How well do first-principles methods describe U3Si (Pm-3m)?

Volume. Calculations give 18.25 Å³/atom with MS-PBEl, 19.57 Å³/atom with r2SCAN-L, 18.8 Å³/atom with hybrid DFT (HSE06), 19.19 Å³/atom with PET-OMat-S (machine-learned potential), 19.26 Å³/atom with r2SCAN+SOC, 18.65 Å³/atom with PBEsol+SOC, 19.31 Å³/atom with DFT (PBE), 19 Å³/atom with MACE-MPA-0 (machine-learned potential), 18.46 Å³/atom with DFT (PBEsol) and 19.07 Å³/atom with DFT (r2SCAN). Measurements give 20.52 Å³/atom (diffraction).

Lattice constant a. Calculations give 4.241 Å with DFT (r2SCAN) and 4.195 Å with DFT (PBEsol). Measurements give 4.346 Å (δ', Cu3Au type, phase stable above 765 C).